First-principles data

r2SCAN+SOC predicts that CuSbS2 (copper antimony disulfide) [R-3m, No. 166] has an average volume per atom of 18.9 Å³/atom. In the lab, CuSbS2 (Pnma) shows a volume of 20.69 Å³/atom (diffraction).

DFT (PBE) predicts that Fe14CoNi [Cmmm, No. 65] (-0.5% biaxial strain parallel to (001)) has a near-Fermi-level density of states (DOS, window half-width ≈ 0.4 eV) of 0.859 states/eV per atom, a spin polarisation in the vicinity of the Fermi level of -6.02 %, a largest single-site spin moment (m_max) of 2.531 μ_B, a strain energy of 0.771 meV atom⁻¹ and a half-trace of the in-plane stress tensor (compression negative) of -1.686 GPa.

HSE06@PBE gives an isolated sheet of CdInAlO4 a theoretical E_g^dir of 1.653 eV.

Stillinger-Weber (force field) gives CdZnSeTe [P3m1, No. 156] (+0.75% biaxial strain parallel to (11-20)) an average volume per atom of 28.3 Å³/atom.

PET-MAD-S 1.6 (machine-learned potential) predicts that TaGeC2 [P63mc, No. 186] has a stiffness matrix element C44 of 64.56 GPa, a Poisson's ratio ν_H in the Hill approximation of 0.266, a polycrystalline longitudinal sound velocity of 5.875 km s⁻¹, an aggregate shear-wave velocity V_S of 3.319 km s⁻¹ and an elastic-constant Debye temperature T_D of 465.0 K.

rVV10 predicts that 2H-tungsten diselenide has a crystal density of 8.790 g/cc, an average nearest-neighbor distance of 2.580 angstrom, a unit-cell edge length a of 3.360 angstrom, a unit-cell edge length c of 13.21 angstrom and an avg. NN distance at the Se site (3 neighbors) of 2.580 angstrom. In experiments on it, the density is 9 g/cm³ (hexagonal) and a = 3.282, c = 12.96 Å (2H hexagonal, quoted from earlier work).

revPBE gives ZnSiN2 (zinc silicon nitride) [P3m1, No. 156] a m_h* (harmonic average over directions) of 0.613 m₀.

DFT (PBEsol) predicts that Co3PtGeSi3 [Pm] has a crystal density of 8.726 g/cc, an average nearest-neighbor distance of 2.292 angstrom, a unit-cell edge length a of 5.247 angstrom, a unit cell dimension b of 3.219 angstrom, a unit-cell edge length c of 5.957 angstrom and a β angle of the conventional unit cell of 90.33 deg.